Calculated properties

Within r2SCAN, the (11-2) surface plane of Fe₄Ir₃ (space group #12) is found to have an E_surf of 2.32 J/m². Within r2SCAN, TaTeS (space group #10) is found to have a D_calc of 7.69 g/cc, a formation energy with respect to competing phases of 56 meV/atom, an E_coh of 5.14 eV atom⁻¹ and an electronic DOS g(E_F) of 0.43 per eV per atom. Cs₆Ge₂O₇ (space group #14) was studied in r2SCAN, where its formation energy from the elements equals -1.83 eV atom⁻¹. Within r2SCAN, hcp Cd (space group #194) (no spin) is found to have a formation energy from the elements of -0.01 eV atom⁻¹. Experimentally, Cd (α) has a formation enthalpy of -0.14 kcal/mol (298 K, relative to γ-Cd). Within PBEsol, Ni₂HfSi (space group #62) is found to have a shear modulus μ of 82 GPa and a Young's modulus of 216 GPa. Within PBEsol, Y₃Au (space group #62) is found to have a formation energy from the elements of -0.47 eV atom⁻¹. Within r2SCAN, orthorhombic ErVO₃ is found to have an incompressibility of 206 GPa. Sr3SnO5 (space group I4/mcm) was studied in r²SCAN+rVV10, where its shear modulus μ equals 45 GPa and its Young's modulus equals 113 GPa. The (10-17) surface of Fe6Ga (space group R-3m) was studied in r2SCAN, where its electron work function equals 4.74 eV. Within r2SCAN, Ag₂GeTeS₂ (space group #9) is found to have a calculated band gap of 0.75 eV. PbSb2O6-type CaSb₂O₆ (space group #162) was studied in HSE06, where its calculated minimum direct energy gap equals 5.08 eV and its calculated E_g^SOC equals 4.79 eV. As measured, it has a band gap of 3.6 eV (layered structure). Within r2SCAN, KNa3Li12Si4O16 (space group I4/m) is found to have a shear modulus μ of 40 GPa and a Young's modulus of 102 GPa. The (001) surface plane of NbWB₂ (space group #38) was studied in r2SCAN, where its E_surf equals 3.02 J/m². Within HSEsol, AgInTeSe (space group #24) is found to have a calculated minimum direct energy gap of 0.89 eV, a D_calc of 5.96 g/cc and a formation energy with respect to competing phases of 13 meV/atom. The (111) surface plane of SrNi₂Ga₂ (space group #70) was studied in RPBE, where its ΔE_H (RPBE) equals -0.17 eV. Within r2SCAN, the (100) surface plane of ZrNi₄Sn (space group #216) is found to have an adsorption energy of the undissociated CO₂ molecule with the r²SCAN meta-GGA of -1.49 eV. Ag₈Cd₁₆PtAl₇O₃₂ (space group #8) was studied in r2SCAN, where its D_calc equals 6.62 g/cc, its formation energy with respect to competing phases equals 131 meV/atom and its E_coh equals 4.02 eV atom⁻¹. Mg2GeO4 (space group Fd-3m) was studied in r²SCAN+rVV10, where its electron Fröhlich coupling constant α equals 1.41, its electron Fröhlich polaron binding energy E_pol equals 125.4 meV, its large-polaron mass m_pol (electrons) equals 0.457 m₀, its hole Fröhlich coupling constant α equals 3.71, its large-polaron binding energy E_p (holes) equals 342.1 meV and its phonon-renormalized hole mass (Fröhlich polaron) equals 6.908 m₀. schafarzikite-type NiSb₂O₄ was studied in r²SCAN+U+rVV10, where its volume equals 14.8 A^3/atom. In the lab, it shows a volume of 14.79 Å³/atom (diffraction). The (10-12) surface of LiBaP (space group P63/mmc) was studied in r2SCAN, where its E_surf equals 0.64 J/m². Within r2SCAN, Gd₂Mo₃O₁₂ (space group #32) (remark: the magnetic order is undecided) is found to have a maximum local magnetic moment of 6.86 Bohr magnetons, a volume magnetization μ_0M of 0.00 T and an energy advantage of parallel spin alignment over the best alternative arrangement of 0.0 meV per magnetic atom. double perovskite NaGdMgWO₆ was studied in r²SCAN+U, where its formation energy from the elements equals -2.89 eV atom⁻¹. Within r2SCAN, the (110) surface plane of CuAlSeS (space group #24) is found to have an E_surf of 0.54 J/m². Within HSE06, as a correction to r²SCAN, the (10-2) surface plane of Pr₃Re₂O₉ (space group #2) (remark: 4f levels left out) is found to have an EA (HSE06) of 4.12 eV and an IP (HSE06) of 5.35 eV.